| crystal | symmetry | lab value | method | bulk modulus [GPa] |
|---|---|---|---|---|
| Cu₅Zn₂Ge | Pm, #6 | - | r2SCAN | 136 |
| SrZnMoF₇ | P2₁/c, #14 | - | r2SCAN | 42 |
| SrNi₄O₈ | R-3m, #166 | - | r2SCAN | 103 |
| W₃B₂ | P4/mbm, #127 | - | r2SCAN | 350 |
| Sc7Al3 | Immm | - | PBEsol | 70 |
| Mn₂VO₅ | C2/m, #12 | - | r2SCAN+U | 67 |
| zinc-blende CdTe | F-43m | bulk modulus 42.4 GPa (cubic, 298 K) | r2SCAN+rVV10 | 42 |
| beta-cristobalite silica | Fd-3m, #227 | SiO2 (rutile type, P42/mnm): bulk modulus 306 GPa (single crystal, Brillouin scattering) | r2SCAN | 158 |